As measured, CoPt (phase not stated) has a Young's modulus of 196.13 GPa (tempered after quenching, partly ordered). r2SCAN predicts that L10 CoPt (space group P4/mmm) has a modulus of rigidity (G) of 98 GPa and a Young's modulus of 258 GPa.

HSE06 with spin-orbit coupling gives ZrO2 (space group Pbca) a difference between the direct and fundamental band gaps (HSE06+SOC) of 0.00 eV and a HSE06 band gap reduction due to spin-orbit coupling of 0.00 eV.

r2SCAN predicts that the (001) surface plane of RbBaYWO6 (space group P4/nmm) has a surface energy of 0.91 J m⁻².

r2SCAN predicts that Zr2SiS2 (space group P4/nmm) has a mean atomic volume of 17.8 Å3/atom.

r2SCAN gives CaBiSiS4 (space group P4/nnc) a total magnetic moment per atom of 0.00 μ_B/atom.

r2SCAN gives RbIrTaO6 (space group Imm2) a modulus of rigidity (G) of 73 GPa and a Young's modulus of 180 GPa.

Experimentally, TaS2 (P63/mmc) has a plasma energy of 2.98 eV (roughly, in the basal plane, from the integrated optical conductivity, on a single crystal). r²SCAN, from the Fermi surface gives 3R-TaS2 a mean intraband plasma frequency at the r2SCAN level of 2.99 eV.

r²SCAN+rVV10 gives SnGe2Te3 (space group Cm) a total magnetic moment per atom of 0.00 μ_B/atom.

r2SCAN predicts that Cs2HgCdF6 (space group Fm-3m) has a direction-averaged CLTE at 300 K (full QHA with r2SCAN) of 14.5 10⁻⁶/K, a fraction of the positive contribution to thermal expansion canceled by modes with negative Grüneisen parameters at 300 K (r2SCAN) of 6 % and a (∂P/∂T)_V (high-T limit, r2SCAN) of 2.55 MPa/K.

r²SCAN+U gives CoO2 (space group Pnnm) a total magnetic moment per atom of 0.33 μ_B/atom.

r²SCAN+rVV10 predicts that rock-salt LaTe (space group Fm-3m) has a total magnetic moment per atom of 0.00 μ_B/atom.

r²SCAN, of the electrons alone, at long wavelengths gives RbTiO(NO3)3 (space group P21) a refr. index of 1.627 and a refractive index anisotropy (Δn) of 0.076.

anisotropic Eliashberg theory in r²SCAN gives Sc2CuSi3 (space group P-6m2) (spin-orbit: if heavy) an anisotropic Migdal–Eliashberg critical temperature Tc (r²SCAN, SOC-corrected where applicable) of 0.4 K.

r²SCAN+rVV10 gives the (0001) surface plane of SbAsTe2Se (space group P3m1) a surface energy of 0.16 J m⁻².

r²SCAN+rVV10 gives Cd3Se4 (space group C222) a heat of formation of -0.48 eV/atom.

r2SCAN predicts that InGaSe2 (space group R3m) has a mean atomic volume of 28.1 Å3/atom.